Simulation summary

* Al2 Ga1 In1 N4 (space group R3m), -2.4% (0001) biaxial strain: DFT (r2SCAN) volume 11.5 Å³/atom
* Al1 Br1 S1 (space group Pmn2₁): BEEF-vdW formation energy -1.25 eV/atom
* Ra2MgF6 (space group I4/mmm): HISS calculated band gap 9.62 eV
* Hg1 S2 Sn3 Te2 (space group Cm): DFT (PBEsol) density of states within about 0.4 eV of the Fermi level 0.152 states/eV per atom, highest zone-centre vibration of the computed cell 238.0 cm⁻¹
* S1 Te1 (space group P6₃/mmc): DFT (r2SCAN) density of states within about 0.2 eV of the Fermi level 0.574 states/eV per atom, energy relative to the P1 structure 405.0 meV/atom
* orthorhombic SnS (space group Pnma): DFT (PBEsol) (remark: doubtful: it relaxed to a cell whose proportions differ from the given one's by over 8%) volume 23.5 Å³/atom [lab value: volume = 24.19 Å³/atom (diffraction)]
* Mo1 Ni1 Ti2 (space group Fm-3m): DFT (r2SCAN) volume 14.4 Å³/atom
* Hg2 Pb1 Se1 Te3 Zn1 (space group Pmm2): DFT (r2SCAN) (remark: without LO-TO splitting) highest zone-center phonon 198 cm-1
* Al2 Ga1 N5 Sc2 (space group C2): DFT (PBEsol) formation energy -1.31 eV/atom
* Cl6 Mg1 Rb1 Sb1 (space group P312): hybrid DFT (HSE06) (remark: without LO-TO splitting) highest zone-center phonon 289 cm-1
* Ge3 Pb3 S2 Se2 Te2 (space group Cm): DFT (PBEsol) (remark: without LO-TO splitting) highest zone-center phonon 225 cm-1
* Au3AgZn4 (space group R-3m), at 5 GPa: r2SCAN+SOC density of states within about 0.2 eV of the Fermi level 0.228 states/eV per atom
* MoNi (space group P4/nmm), on the lattice of TaNi: hybrid DFT (HSE06) lowest optical phonon at the zone centre (negative if imaginary) -254.3 cm⁻¹
* Al1 Cl6 Rb1 (space group P1): DFT (PBEsol) shear modulus (Hill average) 2.42 GPa, Young's modulus (Hill average) 6.28 GPa, highest zone-centre vibration of the computed cell 493.2 cm⁻¹, Poisson's ratio (Hill average) 0.295, longitudinal speed of sound in a polycrystal 2.024 km/s, transverse speed of sound in a polycrystal 1.090 km/s
* Pb3ZnSe2Te2 (space group R-3m): DFT (r2SCAN) (remark: doubtful: the gap is so narrow that the bands may be inverted) electron effective mass 0.16 m_e
* SiGe (space group R-3m): hybrid DFT (HSE06) calculated smallest direct gap 1.398 eV
* Bi3 In1 O1 (space group Pm-3m): DFT (r2SCAN) (remark: doubtful) lowest optical phonon at the zone centre (negative if imaginary) -64.06 cm⁻¹
* NiAs-type MgO (space group P63/mmc): hybrid DFT (HSE06) calculated band gap 4.75 eV [lab value: MgO (Fm-3m): band gap = 7.8 eV]
* VMo2 (space group C2/m): SevenNet-0 (machine-learned potential) (remark: without LO-TO splitting) highest zone-center phonon 193 cm-1
* Br1 O1 Sb1 (space group P4/nmm): DFT (PBEsol) (remark: without LO-TO splitting) highest zone-center phonon 472 cm-1
* Se3 Si1 Zn1 (space group R-3): PBEsol+D3 hole mass (harmonic mean over directions) 0.385 m_e
* Ag2 Au1 Pt1 (space group R3m): SOGGA density of states within about 0.2 eV of the Fermi level 0.346 states/eV per atom, mean Fermi velocity 9.293 10⁵ m/s
* Bi1 I1 Te1 (space group C2/m): HSE06+D3(BJ) calculated band gap 1.36 eV [lab value: Bi1 I1 Te1 (P3m1): optical gap = 0.45 eV (295 K, indirect edge, includes participating phonon energy, absorption edge)]
* As1 Au3 Se4 (space group P-43m): DFT (r2SCAN) formation energy 0.18 eV/atom
* V2Os (space group P-3m1): DFT (LDA) density of states within about 0.2 eV of the Fermi level 0.577 states/eV per atom
* Ba2 Rh2 Zn1 (space group R-3m), -2.4% biaxial strain in (0001), no Poisson relaxation: hybrid DFT (HSE06) calculated band gap 0.00 eV
* Cu3 Se4 Ta1 (space group P-43m): evGW@r2SCAN calculated smallest direct gap 1.318 eV
* Au1 Na1 O2 (space group C2/m): hybrid DFT (HSE06) volume 13.6 Å³/atom
* CsScCdCl6 (space group P312): GAM electron effective mass 2.38 m_e
* ZrSi2-type HfSi₂: DFT (PBEsol) (remark: without LO-TO splitting) highest zone-center phonon 446 cm-1
* Ca1 In1 Mg1 Zn2 (space group I-4m2): r2SCAN+D4 volume 21.9 Å³/atom
* B1 Ni2 (space group I4/mcm), +1% (001) biaxial strain: rev-vdW-DF2 density of states within about 0.2 eV of the Fermi level 0.638 states/eV per atom